Calculated properties

ordered Sc0.25Ga0.75N [Pm-3m] was studied in PET-OMAD-S (machine-learned potential), where its atomic volume equals 10 Å^3/atom.

CdI2-type RhTe2 was studied in PET-OMAD-S (machine-learned potential), where its atomic volume equals 23 Å^3/atom. Experiment gives RhTe2 (Pa-3) a volume of 22.27 Å³/atom (diffraction).

ordered In0.2Ga0.8P0.6As0.4 [R3m] was studied in GGA-PBE, where its atomic volume equals 23 Å^3/atom.

rhombohedral K2O3Sn2 was studied in SevenNet-0 (machine-learned potential), where its atomic volume equals 23 Å^3/atom. As measured, K2O3Sn2 (R-3m) has a volume of 21.28 Å³/atom (diffraction).

Within SevenNet-0 (machine-learned potential), TaVN2 [P-6m2] is found to have an atomic volume of 10 Å^3/atom.

IrTe2 [C2/m] was studied in GGA-PBE, where its atomic volume equals 25 Å^3/atom. As measured, IrTe2 (C2) has a volume of 23.77 Å³/atom (100 K, diffraction).

Within LDA, Pb3SSeSn2Te3 [C2] is found to have an atomic volume of 29 Å^3/atom.

cubic SrTiO3 [Pm-3m] was studied in PET-OMAD-S+D3(BJ) (machine-learned potential), where its atomic volume equals 12 Å^3/atom. Experimentally, it has a volume of 11.91 Å³/atom (diffraction).

Within PBE+D3(BJ), WTiMoS6 [Cm] is found to have an atomic volume of 17 Å^3/atom.

C3Ge3Si4Sn2 [Cm] was studied in GGA-PBEsol, where its atomic volume equals 17 Å^3/atom.

Within rev-vdW-DF2, ordered W0.75Mo0.25STe [Pm] is found to have an atomic volume of 22 Å^3/atom.

Within GGA-PBE, ordered Hf0.5Zr0.5GeO4 [I-4m2] is found to have an atomic volume of 12 Å^3/atom.

C2CoY [Amm2] was studied in GGA-PBE, where its atomic volume equals 12 Å^3/atom.

NbO4Y [P21] was studied in MACE-MPA-0 (machine-learned potential), where its atomic volume equals 13 Å^3/atom. In experiments on NbO4Y (C2/c), the volume is 12.36 Å³/atom (diffraction).

Al3Ni [R-3m] was studied in MACE-MPA-0 (machine-learned potential), where its atomic volume equals 14 Å^3/atom.

NiSn4 [Ccce] was studied in GGA-PBE, where its atomic volume equals 24 Å^3/atom.

Within PET-OMat-S (machine-learned potential), half-Heusler MnPtSb is found to have an atomic volume of 20 Å^3/atom. Experimentally, it has a volume of 19.96 Å³/atom (diffraction).

Within GFN1-xTB (tight binding), ordered Si0.375Ge0.625 [Cm] is found to have an atomic volume of 24 Å^3/atom.

As2Ga3P [I-4m2] was studied in r2SCAN+rVV10, where its atomic volume equals 22 Å^3/atom.

Within CHGNet 0.3.0 (machine-learned potential), As2FeLi2MnO8 [Pmc21] (remark: not the ground state) is found to have an atomic volume of 12 Å^3/atom.

AuCu3-type Sn3Y [Pm-3m] was studied in PET-OMAD-S (machine-learned potential), where its atomic volume equals 25 Å^3/atom.

Within GGA-PBE, Ir2Pd [I4/mmm] is found to have an atomic volume of 15 Å^3/atom.

Within PET-MAD-S 1.6 (machine-learned potential), InO3W [Pm-3m] is found to have an atomic volume of 13 Å^3/atom.

Within PET-OMat-S (machine-learned potential), beta-I2Pt is found to have an atomic volume of 40 Å^3/atom.

chalcopyrite ZnGeP2 [I-42d] was studied in LDA, where its atomic volume equals 19 Å^3/atom. Experiment gives ZnGeP2 (I-42d) a volume of 20.05 Å³/atom (diffraction).

Within PBE+D3(BJ), ordered In0.5Ga0.5AlO3 [R3] is found to have an atomic volume of 10 Å^3/atom.

Within PET-OMat-S (machine-learned potential), hcp Os is found to have an atomic volume of 14 Å^3/atom. When it is measured, the volume is 13.99 Å³/atom (diffraction).

Within SevenNet-l3i5+D3(BJ) (machine-learned potential), AlBP2 [P-4m2] is found to have an atomic volume of 14 Å^3/atom.

Within GGA-PBEsol, SiTi [Cmmm] is found to have an atomic volume of 14 Å^3/atom.

CLaLi3Se [P3m1] was studied in GGA-PBE, where its atomic volume equals 16 Å^3/atom.

Bi3SbTe6 [Pm] was studied in SevenNet-0+D3(BJ) (machine-learned potential), where its atomic volume equals 33 Å^3/atom.

fluorite-type H2Ti was studied in MACE-MPA-0 (machine-learned potential), where its atomic volume equals 7 Å^3/atom. In the lab, it shows a volume of 7.42 Å³/atom (diffraction).